LiNbO3-type zinc metatitanate [R3c, no. 161], sheared by +1.5% between the [0001] and [11̄00] axes; GGA-PBEsol; elastic strain energy: 0.483 meV per atom; tangential stress: 0.997 GPa
GaIn₄As₂Sb₃ [I4̄m2, no. 119]; GGA-PBEsol; average volume per atom: 30.8 Å^3/atom
BaAuP [I-4m2]; HISS; average volume per atom: 25.6 Å^3/atom
Ge5C7 [Cm], -1.2% biaxial strain in the (001) plane; rSCAN; theoretical bandgap energy: 0.00 eV
silver thiophosphate [I4̄2m, no. 121]; WC; theoretical lowest direct band-gap energy E_dir: 1.227 eV; vs expt.: Ag3PS4 (Pmn21): band gap = 2.43 eV (powder, diffuse reflectance)
RbAg₂AuS₂ [C2/m, no. 12], C2/m ordered phase, 67% dissimilar pairs; r2SCAN meta-GGA; average volume per atom: 28.4 Å^3/atom
InBAs₂ [P3m1, no. 156], constrained to the InBP₂ lattice; SOGGA11; DOS near E_F (about ±0.2 eV): 0.287 states/eV per atom
KU2Te6 [Immm], +0.75% uniaxial strain along [001]; GGA-PBEsol; first-shell K bond distance (max.): 3.584 Å; strain averaged over the two transverse directions: -0.137 %
Hf₅IrIn₄ [P4/mmm, no. 123]; PET-OMat-S (machine-learned potential); second-order elastic constant C44: 68.88 GPa; Poisson's ratio (Hill): 0.312; longitudinal wave velocity of the polycrystalline aggregate: 3.702 km s⁻¹; polycrystalline transverse sound velocity: 1.936 km s⁻¹; Debye temperature from elastic wave velocities: 234.4 K
NbSeS [P3̄m1, no. 164], P3̄m1 ordered phase, 38% dissimilar pairs; r²SCAN+D3(BJ); average volume per atom: 20.6 Å^3/atom
RuNiGe₂Si₂ [R3̄m, no. 166]; SevenNet-l3i5 (machine-learned potential); E_f: -0.24 eV per atom
FeRhAu [P4/nmm, no. 129]; DFT-LDA (remark: doubtful: it includes the strain energy of another functional's geometry); E_f: 0.09 eV per atom
C₃H₅AuFN [P2₁/m, no. 11]; PBEsol+D3 (remark: doubtful); electron effective mass m*: 1.77 m0
Ba₂AuCuAs₂ [P6̄m2, no. 187], under 6 GPa; PBEsol+D3; DOS near E_F (about ±0.2 eV): 0.122 states/eV per atom
wurtzite gallium phosphide, sheared by +2.25% between the [11̄00] and [112̄0] axes; HSE06 hybrid DFT; mean nearest-neighbor separation: 2.354 Å; distance from phosphorus to the closest atom in its first coordination shell: 2.354 Å; first-shell P bond distance (max.): 2.372 Å
Na₃TaSe₃Te [Cmc2₁, no. 36]; r2SCAN meta-GGA; theoretical lowest direct band-gap energy E_dir: 1.513 eV
Ru8Co [I4/mmm]; GAM; E_f: 0.42 eV per atom
strontium digallide [P6/mmm, no. 191], uniaxial [11̄00] strain of +4.5%; r2SCAN meta-GGA; a-axis length: 4.447 Å; unit-cell parameter c: 4.747 Å; crystal density: 4.760 g/cm³; mean nearest-neighbor separation: 2.825 Å; distance from strontium to the closest atom in its first coordination shell: 3.447 Å; first-shell Sr bond distance (max.): 3.527 Å; vs expt.: unstrained SrGa2 (AlB2 type, P6/mmm): a = 4.344, c = 4.732 Å
tetragonal red lead, uniaxial [110] strain of -3.6%; r2SCAN meta-GGA; average volume per atom: 18.4 Å^3/atom; vs expt.: unstrained Pb3O4 (P42/mbc): volume = 18.20 Å³/atom (293 K, diffraction)
Mn4FePtNi4 [P4mm], +1.6% biaxial strain in the (001) plane; HSE06 hybrid DFT; magnetic moment: 2.32 Bohr magnetons per atom
Ba3Nb2TiO9 [P-3m1]; HSE06 hybrid DFT; DOS near E_F (about ±0.4 eV): 0.207 states/eV per atom
Ga₂SbP [Pmc2₁, no. 26]; GGA-PBEsol; Hill-averaged shear modulus G_H: 39.19 GPa; Young's modulus (Voigt–Reuss–Hill average): 98.00 GPa; Poisson's ratio (Hill): 0.250; Vickers hardness H_V from an empirical formula: 5.917 GPa; longitudinal wave velocity of the polycrystalline aggregate: 4.823 km s⁻¹
Au₂MoO₄ [Fd3̄m, no. 227]; MGGAC; harmonic mean of the directional hole effective masses: 2.795 m0
LaCoIr [Imma, no. 74]; BLYP; average volume per atom: 18.6 Å^3/atom
KCuH₃ [I4/mmm, no. 139]; MS1; theoretical lowest direct band-gap energy E_dir: 0.851 eV
Mo₂Ga₂C [P6₃/mmc, no. 194]; WC; DOS near E_F (about ±0.2 eV): 0.419 states/eV per atom
Sc₃Cu₄ [I4/mmm, no. 139], +0.8% (001) biaxial strain; HISS; magnetic moment: 0.13 Bohr magnetons per atom
C [Ia-3]; GGA-PBEsol; theoretical lowest direct band-gap energy E_dir: 2.276 eV; vs expt.: C (diamond, Fd-3m): smallest direct gap = 7.3 eV
urea phase IV (CH₄N₂O), under 0.5 GPa; rVV10; harmonic mean of the directional hole effective masses: 3.629 m0
MgCu₂I₄ [I4̄2m, no. 121]; r2SCAN meta-GGA; second-order elastic constant C13: 17.05 GPa; second-order elastic constant C33: 28.84 GPa; second-order elastic constant C44: 13.89 GPa; Poisson's ratio (Hill): 0.292; longitudinal wave velocity of the polycrystalline aggregate: 2.744 km s⁻¹; polycrystalline transverse sound velocity: 1.487 km s⁻¹
PdAuIn [I4mm, no. 107], uniaxial [001] strain of -0.75%; r²SCAN-L; DOS near E_F (about ±0.2 eV): 0.366 states/eV per atom; Fermi velocity averaged over the Fermi surface: 10.32 10⁵ m/s; elastic strain energy: 0.359 meV per atom; applied uniaxial stress (σ > 0 for tension): -0.514 GPa
Rb₂ZnSnTe₄ [I4̄2m, no. 121], uniaxial [001] strain of -1.5%; SevenNet-l3i5 (machine-learned potential); average volume per atom: 36.9 Å^3/atom